Calculations on Mg3Ag3Zn2 (space group Immm, No. 71) with r2SCAN yield an atomic volume of 17 Å³ per atom.
Calculations on BaScCuTe3 (space group P2_1/m, No. 11) with r2SCAN yield an atomic volume of 31 Å³ per atom.
With PET-OMat-S+D3(BJ) (machine-learned potential), we obtain for Sr2SCl2 (space group C2/m) an atomic volume of 29 Å³ per atom.
With PBEsol, we obtain for HfNiGe2 (space group Pmn21) an atomic volume of 16 Å³ per atom.
With r2SCAN, we obtain for PtPdAuGa (space group P4mm) an atomic volume of 15 Å³ per atom.
With HSE06, we obtain for AuCoO2 (space group P63/mmc) an atomic volume of 11 Å³ per atom.
With PBEsol, we obtain for KLiTa2O6 (space group R3, No. 146) an atomic volume of 12 Å³ per atom.
With HSE06, we obtain for tetragonal calcium titanium oxide an atomic volume of 11 Å³ per atom. When it is measured, the volume is 11.76 Å³/atom (298 K, diffraction).
Calculations on Hf4O3N2 (space group C2/m) with MACE-MPA-0 (machine-learned potential) yield an atomic volume of 13 Å³ per atom.
With r2SCAN, we obtain for InGa2B2Sb5 (space group R3m, No. 160) an atomic volume of 26 Å³ per atom.
Calculations on Ta10Nb (space group C2/m, No. 12) with SevenNet-l3i5 (machine-learned potential) yield an atomic volume of 18 Å³ per atom.
With r2SCAN+D3(BJ), we obtain for HfZrS4 (space group Cm, No. 8) an atomic volume of 23 Å³ per atom.
With PBEsol, we obtain for TiAuCuIn (space group F-43m, No. 216) an atomic volume of 16 Å³ per atom.
Calculations on CeNbO4 (space group I41/a) with SevenNet-l3i5 (machine-learned potential) yield an atomic volume of 14 Å³ per atom. Experiment gives CeNbO4 (C2/c) a volume of 13.54 Å³/atom (100 K, diffraction).
Calculations on Ca4PS2Cl (space group I4/mmm, No. 139) with r2SCAN yield an atomic volume of 24 Å³ per atom.
Calculations on Li2BaP2 (space group Fmmm, No. 69) with r2SCAN-L yield an atomic volume of 20 Å³ per atom.
With r2SCAN, we obtain for h-ScRuSi an atomic volume of 15 Å³ per atom.
With PBEsol, we obtain for KYSiSe4 (space group P2_1, No. 4) an atomic volume of 27 Å³ per atom.
Calculations on LaRhGa (space group P-62m, No. 189) with PET-MAD-S 1.6 (machine-learned potential) yield an atomic volume of 21 Å³ per atom.
With r2SCAN, we obtain for Co8Fe4Si3Ge (space group P4/mmm, No. 123) an atomic volume of 11 Å³ per atom.
With HSE06, we obtain for IrRhSn (space group Pnma, No. 62) an atomic volume of 16 Å³ per atom.
With r2SCAN+rVV10, we obtain for CdHgGeSiP4 (space group I-4) an atomic volume of 22 Å³ per atom.
With r2SCAN, we obtain for Pd2CoNi3Sn8 (space group P1, No. 1) an atomic volume of 19 Å³ per atom.
With r2SCAN, we obtain for MgVO3 (space group Cmcm) an atomic volume of 14 Å³ per atom. When MgVO3 (Cmmm) is measured, the volume is 13.88 Å³/atom (diffraction).
With SevenNet-l3i5 (machine-learned potential), we obtain for NbW5Ga2 (space group P-4m2, No. 115) an atomic volume of 16 Å³ per atom.
With r2SCAN, we obtain for YHfCu4 (space group P4/mmm) an atomic volume of 16 Å³ per atom.
Calculations on BaAgSbSe3 (space group P2_1/m, No. 11) with r2SCAN yield an atomic volume of 28 Å³ per atom.
With SevenNet-l3i5 (machine-learned potential), we obtain for Sc4InGaN2 (space group P-6m2, No. 187) an atomic volume of 17 Å³ per atom.
Calculations on Nb8Ni (space group I4/mmm, No. 139) with r2SCAN yield an atomic volume of 17 Å³ per atom.
Calculations on YRhAu2 (space group I4/mmm, No. 139) with LDA yield an atomic volume of 17 Å³ per atom.
With PET-OMAD-S (machine-learned potential), we obtain for PdAg5Sn2 (space group P3m1, No. 156) an atomic volume of 18 Å³ per atom.
With r2SCAN+rVV10, we obtain for CaNi2Ga (space group P6_3/mmc, No. 194) an atomic volume of 18 Å³ per atom.